Calculated properties

HISS+SOC run on MgZr3N4 [No. 221] finished: Poisson's ratio (Voigt–Reuss–Hill average) = 0.216, polycrystalline longitudinal sound velocity = 8.923 km s⁻¹, v_t (polycrystal) = 5.370 km s⁻¹, Debye temperature (elastic) = 784.1 K
SevenNet-0 (machine-learned potential) run on Lu3TiO [No. 221] finished: Poisson's ratio (Voigt–Reuss–Hill average) = 0.277, polycrystalline longitudinal sound velocity = 3.670 km s⁻¹, v_t (polycrystal) = 2.039 km s⁻¹, Debye temperature (elastic) = 248.9 K
DFT-r2SCAN run on KBaAs [No. 216], keeping the KBaSb lattice finished: Poisson's ratio (Voigt–Reuss–Hill average) = 0.206, polycrystalline longitudinal sound velocity = 2.738 km s⁻¹, v_t (polycrystal) = 1.665 km s⁻¹, Debye temperature (elastic) = 152.1 K
SOGGA11 run on Nb2MoRu [Fm-3m] finished: Poisson's ratio (Voigt–Reuss–Hill average) = 0.321, polycrystalline longitudinal sound velocity = 5.807 km s⁻¹, v_t (polycrystal) = 2.982 km s⁻¹, Debye temperature (elastic) = 394.3 K
DFT-r2SCAN run on Cs3SO4F [No. 215] finished: Poisson's ratio (Voigt–Reuss–Hill average) = 0.309, polycrystalline longitudinal sound velocity = 3.252 km s⁻¹, v_t (polycrystal) = 1.710 km s⁻¹, Debye temperature (elastic) = 199.7 K
DFT (LDA) run on Cs2PdH6 [Fm-3m] finished: Poisson's ratio (Voigt–Reuss–Hill average) = 0.351, polycrystalline longitudinal sound velocity = 2.488 km s⁻¹, v_t (polycrystal) = 1.190 km s⁻¹, Debye temperature (elastic) = 151.4 K
DFT-r2SCAN run on BaGaO3 [No. 221] finished: Poisson's ratio (Voigt–Reuss–Hill average) = 0.351, polycrystalline longitudinal sound velocity = 5.604 km s⁻¹, v_t (polycrystal) = 2.685 km s⁻¹, Debye temperature (elastic) = 383.7 K
HISS run on Nb3Pd [No. 223] finished: Poisson's ratio (Voigt–Reuss–Hill average) = 0.311, polycrystalline longitudinal sound velocity = 5.963 km s⁻¹, v_t (polycrystal) = 3.122 km s⁻¹, Debye temperature (elastic) = 403.4 K
DFT-PBEsol run on LiTiRhPb [No. 216] finished: Poisson's ratio (Voigt–Reuss–Hill average) = 0.336, polycrystalline longitudinal sound velocity = 4.478 km s⁻¹, v_t (polycrystal) = 2.228 km s⁻¹, Debye temperature (elastic) = 296.6 K
DFT-PBEsol run on HfZrNi4 [F-43m] finished: Poisson's ratio (Voigt–Reuss–Hill average) = 0.301, polycrystalline longitudinal sound velocity = 5.445 km s⁻¹, v_t (polycrystal) = 2.905 km s⁻¹, Debye temperature (elastic) = 406.6 K
DFT-r2SCAN run on NbCo2Fe [P4/mmm] (remark: not the ground state; doubtful: it relaxed to a cell whose proportions differ from the given one's by over 8%) finished: Poisson's ratio (Voigt–Reuss–Hill average) = 0.298, polycrystalline longitudinal sound velocity = 5.978 km s⁻¹, v_t (polycrystal) = 3.209 km s⁻¹, Debye temperature (elastic) = 453.6 K
DFT-PBEsol run on K9NTe3 [No. 221] finished: Poisson's ratio (Voigt–Reuss–Hill average) = 0.291, polycrystalline longitudinal sound velocity = 3.171 km s⁻¹, v_t (polycrystal) = 1.722 km s⁻¹, Debye temperature (elastic) = 173.3 K
DFT-PBEsol run on RbYbBr3 [No. 221] finished: Poisson's ratio (Voigt–Reuss–Hill average) = 0.279, polycrystalline longitudinal sound velocity = 2.982 km s⁻¹, v_t (polycrystal) = 1.650 km s⁻¹, Debye temperature (elastic) = 168.2 K
DFT-PBEsol run on TaTi3C4 [No. 221], keeping the Hf3TaC4 lattice finished: Poisson's ratio (Voigt–Reuss–Hill average) = 0.156, polycrystalline longitudinal sound velocity = 7.020 km s⁻¹, v_t (polycrystal) = 4.482 km s⁻¹, Debye temperature (elastic) = 643.2 K
DFT-PBEsol run on MnFeRhGe [F-43m] finished: Poisson's ratio (Voigt–Reuss–Hill average) = 0.324, polycrystalline longitudinal sound velocity = 6.042 km s⁻¹, v_t (polycrystal) = 3.084 km s⁻¹, Debye temperature (elastic) = 445.5 K
DFT-r2SCAN run on Rb2NbI6 [No. 225] finished: Poisson's ratio (Voigt–Reuss–Hill average) = 0.294, polycrystalline longitudinal sound velocity = 2.088 km s⁻¹, v_t (polycrystal) = 1.128 km s⁻¹, Debye temperature (elastic) = 107.6 K
DFT-PBEsol run on Sc3BiN [No. 221], keeping the Sc3InN lattice finished: Poisson's ratio (Voigt–Reuss–Hill average) = 0.288, polycrystalline longitudinal sound velocity = 5.356 km s⁻¹, v_t (polycrystal) = 2.921 km s⁻¹, Debye temperature (elastic) = 375.6 K
DFT-PBEsol run on Fe3As [No. 194] finished: Poisson's ratio (Voigt–Reuss–Hill average) = 0.366, polycrystalline longitudinal sound velocity = 4.707 km s⁻¹, v_t (polycrystal) = 2.162 km s⁻¹, Debye temperature (elastic) = 321.7 K
rVV10 run on Ne [No. 225] finished: Poisson's ratio (Voigt–Reuss–Hill average) = 0.300
DFT-PBEsol run on Li3N [No. 221] finished: Poisson's ratio (Voigt–Reuss–Hill average) = 0.252, polycrystalline longitudinal sound velocity = 8.602 km s⁻¹, v_t (polycrystal) = 4.952 km s⁻¹, Debye temperature (elastic) = 674.7 K [expt.: Li3N (alpha, hexagonal, P6/mmm): Debye temperature 670 K (single crystal, calorimetric, heat-pulse relaxation calorimetry)]
DFT-r2SCAN run on CrCu3 [No. 139] finished: Poisson's ratio (Voigt–Reuss–Hill average) = 0.317, polycrystalline longitudinal sound velocity = 5.157 km s⁻¹, v_t (polycrystal) = 2.667 km s⁻¹, Debye temperature (elastic) = 384.5 K
DFT-r2SCAN run on TiOF2 [No. 65], keeping the NbOF2 lattice (remark: doubtful: two programs disagree under PBEsol) finished: Poisson's ratio (Voigt–Reuss–Hill average) = 0.178
DFT-PBEsol run on LiAlC4N4 [No. 215] finished: Poisson's ratio (Voigt–Reuss–Hill average) = 0.441, polycrystalline longitudinal sound velocity = 5.181 km s⁻¹, v_t (polycrystal) = 1.684 km s⁻¹, Debye temperature (elastic) = 207.0 K
DFT-HSE06 run on Ta3Fe [No. 223] finished: Poisson's ratio (Voigt–Reuss–Hill average) = 0.347, polycrystalline longitudinal sound velocity = 4.694 km s⁻¹, v_t (polycrystal) = 2.270 km s⁻¹, Debye temperature (elastic) = 301.6 K
DFT-PBEsol run on TaW2 [No. 227] finished: Poisson's ratio (Voigt–Reuss–Hill average) = 0.353, polycrystalline longitudinal sound velocity = 4.706 km s⁻¹, v_t (polycrystal) = 2.242 km s⁻¹, Debye temperature (elastic) = 291.7 K
DFT-PBEsol run on Nb3Ir [No. 223] finished: Poisson's ratio (Voigt–Reuss–Hill average) = 0.304, polycrystalline longitudinal sound velocity = 5.740 km s⁻¹, v_t (polycrystal) = 3.048 km s⁻¹, Debye temperature (elastic) = 397.1 K [expt.: Debye temperature 377 K (calorimetric, specific heat)]
rev-vdW-DF2 run on SrIn2O4 [R-3m], on the lattice of SrBi2O4 finished: Poisson's ratio (Voigt–Reuss–Hill average) = 0.166
DFT-PBEsol run on HfPt3 [No. 221], keeping the CrPt3 lattice finished: Poisson's ratio (Voigt–Reuss–Hill average) = 0.308, polycrystalline longitudinal sound velocity = 5.377 km s⁻¹, v_t (polycrystal) = 2.829 km s⁻¹, Debye temperature (elastic) = 387.2 K
DFT-r2SCAN run on W3Sn [No. 223] finished: Poisson's ratio (Voigt–Reuss–Hill average) = 0.301, polycrystalline longitudinal sound velocity = 5.030 km s⁻¹, v_t (polycrystal) = 2.682 km s⁻¹, Debye temperature (elastic) = 348.6 K
DFT-HSE06 run on ScRu2 [Fd-3m] finished: Poisson's ratio (Voigt–Reuss–Hill average) = 0.401, polycrystalline longitudinal sound velocity = 5.616 km s⁻¹, v_t (polycrystal) = 2.283 km s⁻¹, Debye temperature (elastic) = 305.7 K
DFT-PBEsol run on Fe5Pt4Ni [Pmmm] finished: Poisson's ratio (Voigt–Reuss–Hill average) = 0.301, polycrystalline longitudinal sound velocity = 5.066 km s⁻¹, v_t (polycrystal) = 2.701 km s⁻¹, Debye temperature (elastic) = 382.7 K
vdW-DF2 run on Sn3ZrO [No. 221] finished: Poisson's ratio (Voigt–Reuss–Hill average) = 0.380, polycrystalline longitudinal sound velocity = 3.432 km s⁻¹, v_t (polycrystal) = 1.512 km s⁻¹, Debye temperature (elastic) = 176.5 K